Calculated properties

| crystal | symmetry | case | functional | volume [Å³ per atom] | measured |
|---|---|---|---|---|---|
| BiHfBa2O6 | P-1 | (010) plane strained biaxially by -0.8% | DFT-PBEsol | 15.2 | - |
| Co4Pd3Pt2 | C2/m | - | DFT-r2SCAN | 13.4 | - |
| Al5Cu2Ni2Rh | P4mm | (001) plane strained biaxially by -0.5% | r²SCAN+SOC | 12.5 | - |
| C10H6F2N4 | P-1 | - | r²SCAN+D4 | 10.1 | volume 10.78 Å³/atom (293 K, diffraction) |
| Mn3Fe7 | P3m1 | - | DFT-PBEsol | 9.9 | - |
| Ruddlesden-Popper Zr3Ba4S10 | I4/mmm | under uniaxial strain of -1.5% in the [110] direction | r²SCAN+SOC | 26.4 | - |
| Ga5InTe3Se3 | Cm | (001) plane strained biaxially by +0.5% | r²SCAN+D3(BJ) | 28.9 | - |
| Pt2TiS2Se4 | P-3m1 | - | rev-vdW-DF2 | 20.6 | - |
| Hf5Mo4 | P-3m1 | - | WC | 18.4 | - |
| AgW2Te4 | P3m1 | - | vdW-DF3-opt2 | 24.7 | - |
| Al4CuNi | P3m1 | (10-10) plane strained biaxially by -2% | EAM (force field) | 14.7 | - |
| elemental bromine | I4/mmm | - | optB88-vdW | 29.8 | Br (Cmce): volume 32.25 Å³/atom (80 K, diffraction) |
| SnPu3 | P4mm | - | DFT-r2SCAN | 25.9 | - |
| Sc3HfCd4 | P4/mmm | - | r²SCAN+SOC | 21.5 | - |
| Pd2Ti | I4/mmm | external pressure of 15 GPa | AM05 | 13.9 | - |
| ZnCs2Si | Cmcm | - | DFT-PBEsol | 36.0 | - |
| C10H16O5 | P1 | at 2 GPa | SevenNet-0+D3(BJ) (machine-learned potential) | 7.5 | - |
| Co4Cr | I4/m | - | MEAM (force field) | 11.1 | - |
| Pb3SiO | Pm-3m | - | DFT-r2SCAN | 24.5 | - |
| GaB4As3P2 | R3m | - | DFT-r2SCAN | 14.4 | - |
| KAlO2 | Pbca | +1.6% biaxial strain in the (001) plane | r²SCAN+rVV10 | 14.3 | unstrained KAlO2 (Pbca): volume 14.35 Å³/atom (300 K, diffraction) |
| MoHf2C2N | Imm2 | - | r²SCAN+SOC | 11.5 | - |
| Zr2Hf2Se7Te | Cm | under uniaxial strain of +2% in the [001] direction | r²SCAN+D3(BJ) | 26.5 | - |
| TaTi5 | P-62m | - | SevenNet-0 (machine-learned potential) | 17.6 | - |